Computed values

We ran PET-MAD-S 1.6 (machine-learned potential) on Al4PAsSb2 (P3m1) and found that its elastic stiffness constant C$_{44}$ is 28.71 GPa, its VRH Poisson's ratio is 0.268, its hardness (Vickers, empirical estimate) is 5.062 GPa, its longitudinal sound speed in the polycrystalline material is 5.324 km/s, its shear sound speed (polycrystalline) is 3.000 km/s and its elastic Debye temperature θ$_{D}$ is 337.6 K. When ordered KGaS$_{1.5}$Se$_{0.5}$ (P3m1) is calculated with PBE+D3(BJ), the ΔE$_{f}$ is -0.76 eV/atom. We ran PET-OMAD-S (machine-learned potential) on Hf5NbC6 (C2/m) (+2.4% biaxial strain in the (001) plane) and found that its cell volume per atom is 12.4 Å³/atom. When Pd$_{3}$Pt (Pm-3m) (on the lattice of Fe3Pt) is calculated with GGA-PBE, the K$_{0}$ is 425 GPa. We ran PBEsol+D3 on ordered Cd$_{0.5}$Hg$_{0.5}$Te (P3m1) (-3% uniaxial strain along [11-20], other dimensions held) and found that its energy relative to the unstrained structure is 6.787 meV per atom and its axial stress under uniaxial loading (tensile positive) is -2.247 GPa. We ran MACE-MPA-0 (machine-learned potential) on TlCu$_{3}$HfSe$_{4}$ (P-43m) and found that its elastic stiffness constant C$_{11}$ is 58.47 GPa, its elastic stiffness constant C$_{12}$ is 31.73 GPa and its elastic stiffness constant C$_{44}$ is -32.96 GPa. We ran GGA-PBE on ScHf3 (P63/mmc) (+1.6% uniaxial strain along [0001]) and found that its cell volume per atom is 22.8 Å³/atom. When molybdenum mononitride (P6$_{3}$/mmc) is calculated with GGA-PBE, the cell volume per atom is 10.1 Å³/atom. As measured, MoN (P63mc) has a volume of 10.01 Å³/atom (diffraction). We ran CHGNet 0.3.0 (machine-learned potential) on ordered AgCoAl$_{0.5}$Ga$_{0.5}$O$_{3}$ (Pmm2) (+1.2% biaxial strain in the (001) plane) (remark: not the ground state; doubtful: it relaxed to a cell whose proportions differ from the given one's by over 8%) and found that its cell volume per atom is 12.2 Å³/atom. We ran r²SCAN on ZrVC2 (C2/m) (+0.8% uniaxial strain along [100]) and found that its near-Fermi-level density of states (DOS, window half-width ≈ 0.2 eV) is 0.433 states/eV per atom, its energy relative to the unstrained structure is 0.786 meV per atom and its axial stress under uniaxial loading (tensile positive) is 2.809 GPa. We ran PET-OMat-S (machine-learned potential) on W6Mo (Fmmm) (+1% biaxial strain in the (010) plane) and found that its energy relative to the unstrained structure is 4.862 meV per atom and its average in-plane stress (tensile positive) is 4.740 GPa. When a sheet of VCrBr$_{6}$ (on the lattice of VCrCl6) is calculated with HSE, the magnetic moment is 0.62 μ_B/atom. When Ga4AlPAs4 (R3m) is calculated with GGA-PBEsol, the harmonic mean of the directional hole effective masses is 0.124 m₀. We ran rigid-ion Morse (force field) on TiZrO4 (R-3m) (at 5 GPa) and found that its cell volume per atom is 10.3 Å³/atom. When Ti$_{2}$CH (R-3m) is calculated with GGA-PBEsol, the ρ$_{calc}$ is 4.649 g/cm³, the mean nearest-neighbour distance is 2.113 Å, the unit-cell edge length a is 3.074 Å, the unit cell dimension c is 14.24 Å and the mean Ti-site bond distance (CN = 6) is 2.136 Å. When PbMgSeTe (R3m) is calculated with PET-OMat-S (machine-learned potential), the cell volume per atom is 28.1 Å³/atom. When ZrCr$_{4}$N$_{5}$ (I4/mmm) is calculated with PET-OMat-S (machine-learned potential), the elastic stiffness constant C$_{44}$ is 89.61 GPa, the VRH Poisson's ratio is 0.221, the longitudinal sound speed in the polycrystalline material is 7.471 km/s, the shear sound speed (polycrystalline) is 4.473 km/s and the elastic Debye temperature θ$_{D}$ is 689.1 K. When ordered Ge$_{0.5}$Si$_{0.5}$O$_{2}$ (Cmmm) (at 6 GPa) is calculated with rigid-ion Morse (force field), the cell volume per atom is 8.7 Å³/atom. We ran GGA-PBEsol on BiSbTe3 (R3m) (at 4 GPa) and found that its unit-cell edge length a is 4.291 Å, its unit cell dimension c is 27.66 Å, its ρ$_{calc}$ is 8.058 g/cm³, its mean nearest-neighbour distance is 3.071 Å, its minimum first-shell coordination distance d$_{min}$ of Sb is 3.051 Å and its longest Sb bond length in the first coordination shell is 3.073 Å. When a sheet of NbMoS4 (+2% biaxial strain in its plane) is calculated with MS2, the near-Fermi-level density of states (DOS, window half-width ≈ 0.2 eV) is 0.401 states/eV per atom. We ran GGA-PBE on HfZr$_{2}$SiO$_{8}$ (Pmm2) and found that its cell volume per atom is 11.0 Å³/atom. When ScGaN2 (P-4m2) is calculated with revPBE, the calculated lowest direct bandgap is 2.558 eV. When hafnium germanate (Pmmn) is calculated with MACE-MPA-0 (machine-learned potential) (remark: doubtful: it relaxed to a cell whose proportions differ from the given one's by over 8%), the ΔE$_{f}$ is -2.54 eV/atom. When delafossite CuRhO$_{2}$ (R-3m) (+3.6% biaxial strain in the (0001) plane) is calculated with PET-OMAD-S (machine-learned potential), the min. optical phonon freq. at Γ (imag. as negative) is 124.0 1/cm.